Computed values

When Na3SbF6 (R3) is calculated with DFT (r2SCAN) (remark: doubtful), the harmonic average of the effective mass of holes over crystal directions is 5.129 mₑ.
When magnesium orthogermanate (I4̄2d) is calculated with DFT (r2SCAN) (remark: doubtful), the harmonic average of the effective mass of holes over crystal directions is 3.230 mₑ.
When Cd5Mg3S7Te (Cm) is calculated with DFT (r2SCAN), the harmonic average of the effective mass of holes over crystal directions is 0.551 mₑ and the median optical transition energy E_med is 6.346 eV.
When Sn3GeO8 (C222) is calculated with BLYP, the harmonic average of the effective mass of holes over crystal directions is 3.072 mₑ.
When sulfur (C2/c) (shear strain of +4.5% between the [010] and [001] directions) is calculated with TM, the harmonic average of the effective mass of holes over crystal directions is 0.611 mₑ.
When AlO (P41212) (on the lattice of GaO) is calculated with HLE17 (remark: doubtful), the harmonic average of the effective mass of holes over crystal directions is 2.882 mₑ.
When CO2 (Pnma) is calculated with r2SCAN+rVV10, the harmonic average of the effective mass of holes over crystal directions is 3.528 mₑ.
When InS (Pnnm) (+1.5% uniaxial strain along [100]) is calculated with DFT (PBEsol) (remark: doubtful: it relaxed to a cell whose proportions differ from the given one's by over 8%), the harmonic average of the effective mass of holes over crystal directions is 0.338 mₑ, the strain energy per atom is 0.120 meV/atom and the tension-positive uniaxial stress is 0.209 GPa.
We ran LAK on MoW₃Te₈ (Imm2) (biaxially strained by -1% in the (010) plane) (remark: doubtful) and found that its harmonic average of the effective mass of holes over crystal directions is 0.505 mₑ.
When AgHF2 (P63/mmc) is calculated with DFT (PBEsol) (remark: doubtful), the harmonic average of the effective mass of holes over crystal directions is 5.109 mₑ.
When C₂H₆Cl₅SeTa (Cmc2₁) (biaxially strained by +1% in the (001) plane) is calculated with r2SCAN+D3(BJ), the harmonic average of the effective mass of holes over crystal directions is 4.434 mₑ, the strain energy per atom is 0.215 meV/atom and the average in-plane normal stress (+ tensile, − compressive) is 0.176 GPa.
We ran DFT (r2SCAN) on CuCNO (P63mc) (remark: doubtful) and found that its harmonic average of the effective mass of holes over crystal directions is 2.135 mₑ.
We ran HSE12 on C₁₂H₁₀Cl₂HgN₂O₄ (P1̄) (remark: doubtful) and found that its harmonic average of the effective mass of holes over crystal directions is 1.877 mₑ.
When Ga₂S₂Te (I4₁md) ((110) biaxial strain, ε∥ = -3%, ε⊥ = 0) is calculated with DFT (r2SCAN), the harmonic average of the effective mass of holes over crystal directions is 0.530 mₑ.
When ScAgHfS4 (Imma) is calculated with DFT (r2SCAN), the harmonic average of the effective mass of holes over crystal directions is 0.407 mₑ.
We ran DFT (PBEsol) on Hg2Mg6S7Se (P3m1) (on the lattice of Hg2Cd6S7Se) and found that its harmonic average of the effective mass of holes over crystal directions is 0.456 mₑ.
When ScAg₃As₂O₈ (C2/m) is calculated with hybrid DFT (HSE06) (remark: doubtful), the harmonic average of the effective mass of holes over crystal directions is 3.642 mₑ.
When TiS3 (P21/m) (+1.5% shear strain between [010] and [001]) is calculated with GLLB-SC, the harmonic average of the effective mass of holes over crystal directions is 0.724 mₑ. When unstrained TiS3 (P21/m) is measured, the hole mass is 0.95 m_e (along b, nano-ARPES).
We ran r2SCAN+rVV10 on silicon monotelluride (Cmc2₁) (-0.75% axial strain in the [001] direction) (remark: doubtful) and found that its harmonic average of the effective mass of holes over crystal directions is 0.545 mₑ.
When C6Al2Cl10N2S4 (P-1) is calculated with r2SCAN+D3(BJ) (remark: doubtful), the harmonic average of the effective mass of holes over crystal directions is 3.000 mₑ.
We ran rSCAN on TiSi₂O₆ (C2) (+3.6% strain along [010], no Poisson relaxation) and found that its harmonic average of the effective mass of holes over crystal directions is 2.808 mₑ.
We ran SCAN on In₂AlPAs₂ (P3m1) and found that its harmonic average of the effective mass of holes over crystal directions is 0.156 mₑ.
When C₈H₁₀ (P2₁/c) (at a pressure of 2 GPa) is calculated with OFR2 (remark: doubtful), the harmonic average of the effective mass of holes over crystal directions is 4.458 mₑ.
We ran HSE06+D3(BJ) on C₂H₈ClN₅O (P1̄) (-4.5% axial strain in the [001] direction) (remark: doubtful) and found that its harmonic average of the effective mass of holes over crystal directions is 6.051 mₑ.